Computed values

formula  symmetry  case  theory  remark  result  expt.
GeSnO4  P-6m2  -  GGA-PBEsol  -  formation energy per atom -1.36 eV atom⁻¹  -
Sn5C4Ge  Imm2  -  LDA  -  atomic volume 17.1 A^3/atom  -
SrZrAu2Ga2  Imm2  at 0.5 GPa  PW91  -  electronic density of states near the Fermi level (within about 0.2 eV) 0.604 states/eV per atom  -
ReSTe  P-6m2  -  rSCAN  -  electronic density of states near the Fermi level (within about 0.2 eV) 0.842 states/eV per atom  -
MnZnO2  Pmc2_1  -3% biaxial strain in the (001) plane  optB88-vdW  doubtful  electronic density of states near the Fermi level (within about 0.2 eV) 0.054 states/eV per atom; spin polarization near the Fermi level 72.94 %  -
Nb3AsP2  Cm  +4.5% biaxial strain in the (001) plane, other dimensions held  GGA-PBE  -  electronic density of states near the Fermi level (within about 0.4 eV) 0.330 states/eV per atom  -
Cu2InAlO4  P-3m1  at 3 GPa  GGA-PBE  -  theoretical smallest direct gap 1.271 eV  -
Sr2HfRuO6  P4/mcc  -  MACE-MPA-0 (machine-learned potential)  -  atomic volume 13.3 A^3/atom  -
LiFeAsO4  I-4  -  GGA-PBE  -  magnetization M 0.57 Bohr magnetons per atom  -
LaGa2  P6/mmm  -  TPSS  -  atomic volume 23.5 A^3/atom  volume 23.79 Å³/atom (diffraction)
K2LiBiCl6  P4/mmm  -  GGA-PBEsol  -  theoretical electronic band gap 1.50 eV  -
Al5P3Sb2  R3m  -  r²SCAN  -  hole effective mass mh* harmonically averaged over directions 0.300 m_e  -
GaAl2P2Sb  Imm2  -  PET-OMat-S (machine-learned potential)  -  atomic volume 23.7 A^3/atom  -
HfSn3S7Se  P3m1  -  HSE06@PBE  -  theoretical smallest direct gap 2.013 eV  -
WSeTe  -  two-dimensional (2D) nanosheet, -1.2% biaxial strain in its plane  r²SCAN  -  mean NN distance 2.589 Å; thickness between the outermost atoms 3.781 Å; shortest W–neighbor distance in the first coordination shell 2.524 Å; largest W–ligand distance in the first coordination shell 2.719 Å  -
PbCdI4  R-3m  -  PBE+D3(BJ)  -  cell parameter a 4.367 Å; lattice constant c 41.89 Å; crystallographic density Dx 5.958 g cm⁻³; mean NN distance 3.122 Å  -